Calculated properties

[r2SCAN+rVV10] Pd2SnRuTe6 (space group P21/c): energy of formation = -0.31 eV per atom
[r2SCAN] CoSi (space group P21/c), (10-3) surface, no spin: work function = 4.96 eV [measured: CoSi (P213): work function = 4.87 eV (polycrystal)]
[r2SCAN] GaNi3Mn2 (space group P-3m1): net moment = 1.61 μB per atom
[r2SCAN+rVV10] WTa2O7 (space group P-1): volume = 11.6 Å³ per atom
[r2SCAN] vaterite LuBO3 (space group C2/c): volume = 10.5 Å³ per atom [measured: LuBO3 (R-3c): volume = 11.31 Å³/atom (diffraction)]
[r2SCAN] Cr4Nb2C3 (space group Amm2): net moment = 0.00 μB per atom
[r2SCAN+rVV10] h-MgO (space group P63/mmc): net moment = 0.00 μB per atom
[r2SCAN+rVV10] ZrPrCl7 (space group P21): energy of formation = -2.35 eV per atom